DFT results

We ran r²SCAN+rVV10 on ilmenite CdSnO3 (R-3) and found that its volume is 12.9 Å³ per atom.
We ran r²SCAN on orthorhombic Y3Ni6Sn5 (No. 71) and found that its volume is 18.2 Å³ per atom.
We ran r²SCANh on monoclinic Ba3InN (No. 12) and found that its volume is 36.4 Å³ per atom.
We ran r²SCAN+rVV10 on monoclinic Cu2InSe3 (No. 9) and found that its volume is 22.6 Å³ per atom.
When tetragonal Sm2Cu2Tl (No. 127) is calculated with r²SCAN, the volume is 22.2 Å³ per atom.
We ran r²SCAN on tetragonal Mg2CdZnS4 (No. 121) and found that its volume is 22.4 Å³ per atom.
When Ce2InO2 (I4/mmm) is calculated with r²SCAN+rVV10, the volume is 21.5 Å³ per atom.
We ran r²SCAN+rVV10 on tetragonal Ga2SbSe (No. 141) and found that its volume is 21.7 Å³ per atom.
When triclinic Ag15CuAl16Se8S24 (No. 1) is calculated with r²SCANh, the volume is 21.8 Å³ per atom.
When monoclinic Cs2(SH)I (No. 11) is calculated with r²SCAN+rVV10, the volume is 34.2 Å³ per atom.
When trigonal Ge3SeS2 (No. 156) is calculated with rev-vdW-DF2, the volume is 21.4 Å³ per atom.
We ran r²SCAN on orthorhombic LaRu2GeN (No. 63) and found that its volume is 16.3 Å³ per atom.
We ran r²SCAN+rVV10 on orthorhombic SrHfO3 (No. 62) and found that its volume is 13.5 Å³ per atom.
When ZnTiNb2O8 (P2) is calculated with HSE06, the volume is 11.0 Å³ per atom.
We ran HSE06 on spinel Y2CdSe4 (Fd-3m) and found that its volume is 28.9 Å³ per atom.
We ran r²SCAN+U on triclinic NaBeMnF5 (No. 2) and found that its volume is 12.2 Å³ per atom.
We ran optB86b-vdW on rhombohedral SeF6 (No. 148) and found that its volume is 13.9 Å³ per atom.
We ran r²SCAN on Ag3AsS4 (I-42m) and found that its volume is 22.7 Å³ per atom. Measurements on Ag3AsS4 (Pmn21) find a volume of 22.33 Å³/atom (diffraction).
We ran r²SCAN+rVV10 on monoclinic BaGe7N10 (No. 7) and found that its volume is 13.8 Å³ per atom.
We ran r²SCAN on CaIrO3 (Pnma) and found that its volume is 11.4 Å³ per atom. When CaIrO3 (Cmcm) is measured, the volume is 11.30 Å³/atom (100 K, diffraction).
We ran r²SCAN+rVV10 on rhombohedral Ag3AsSe3 (No. 161) and found that its volume is 23.0 Å³ per atom. In the lab, it shows a volume of 23.06 Å³/atom (diffraction).
We ran r²SCAN on monoclinic Sr7ScRh8Te8O48 (No. 5) and found that its volume is 13.7 Å³ per atom.
When I3Br (P-1) is calculated with r²SCAN+rVV10, the volume is 42.1 Å³ per atom.
When zinc-blende ZnS (F-43m) is calculated with HSE06, the volume is 20.0 Å³ per atom. Experiment gives ZnS (F-43m) a volume of 19.78 Å³/atom (diffraction).